crystal, symmetry, case, experiment, theory, remark, highest-frequency Γ mode without LO–TO splitting [cm-1]
Al2PAs, "R3m, no. 160", -1.2% biaxial strain in the (0001) plane, -, DFT-PBEsol, without LO-TO splitting, 423
SnSi5, P3m1, -1.2% biaxial strain in the (0001) plane, -, GFN1-xTB (tight binding), without LO-TO splitting, 472
CSi7, "P3m1, no. 156", -, -, DFT-PBEsol, without LO-TO splitting, 711
beta-Si3N4, -, at 10 GPa, Si3N4 (P63/m) at ambient pressure: highest zone-centre phonon = 1047 cm⁻¹ (Raman), GFN1-xTB (tight binding), without LO-TO splitting, 913